Computed values

LAK run on Zn3Ag5 (space group Amm2) finished: N(E) within ~0.4 eV of EF = 0.265 states/eV per atom
HSE06@PBE run on CdI2-type stannic selenide, two-dimensional structure, 5 layers finished: calculated minimum direct energy gap = 1.444 eV [measured: bulk SnSe2 (P-3m1): smallest direct gap = 1.62 eV (optical measurement)]
PBEsol run on WNiSi (space group Amm2), Au substituting for Ni (next to 6 Si), 8.33% Au finished: N(E) within ~0.4 eV of EF = 0.603 states/eV per atom
rev-vdW-DF2 run on Lu₄ScGaAl₂O₁₂ (space group R3) (remark: doubtful: it includes the strain energy of another functional's geometry) finished: ΔH_mix relative to Lu₂GaAlO₆ (R3) and Lu₂ScAlO₆ (R3) = 2.146 meV per atom
r2SCAN run on TaVC₂ (101̄0) surface (space group R3̄m), 5.3 Å film finished: workfunction = 4.30 eV
PBE run on PtCuAl₃ (space group P3m1), neutral antisite Cu on the Pt sublattice (Cu_Pt), 30-atom cell, from the pure elements finished: defect formation energy = 2.19 eV
PBEsol run on SnSiS4 (space group I-4) (remark: doubtful: it includes the strain energy of another functional's geometry) finished: ΔH_mix relative to SnS₂ (I4̄2d) and SiS₂ (I4̄2d) = -18.39 meV per atom
BLYP run on W5Mo2 (space group I4/mmm) finished: N(E) within ~0.4 eV of EF = 0.559 states/eV per atom
PET-OMat-S+D3(BJ) (machine-learned potential) run on WMoS2Se2 (space group Pm) finished: bulk modulus B = 61 GPa
PBEsol run on ordered Sn₀.₄Si₀.₆ (space group Cm), neutral interstitial O (Oᵢ), 30-atom cell finished: greatest distance moved by any host atom = 1.803 Å
LDA run on GeSb₂Se₂Te₂ (space group R3m), two-dimensional structure, 1 layer (remark: doubtful) finished: CBM depth below vacuum = 4.37 eV
LDA run on NbRu2Al (space group Fm-3m), neutral Nb vacancy, 32-atom cell finished: N(E) within ~0.4 eV of EF = 0.435 states/eV per atom
SevenNet-l3i5+D3(BJ) (machine-learned potential) run on PdCdO₃ (space group Cc) (remark: without LO-TO splitting) finished: top zone-centre optical mode = 602 cm⁻¹
PBEsol run on Sn5GeSi10 (space group P2), Ga substituting for Sn (site 2 of 4), 1 in 10 finished: substitution energy = 0.01 eV
PBE run on K2PdCl6 (space group Fm-3m), O substituting for Cl, 1 in 24 (remark: doubtful) finished: total spin magnetic moment of the cell = 1 μB, highest spin magnetic moment among all atomic sites = 0.702 μB
r2SCAN run on LaNiBN (100) surface (space group P4/nmm), 5.6 Å film (remark: doubtful: it includes the strain energy of another functional's geometry) finished: surface energy = 1.70 J/m^2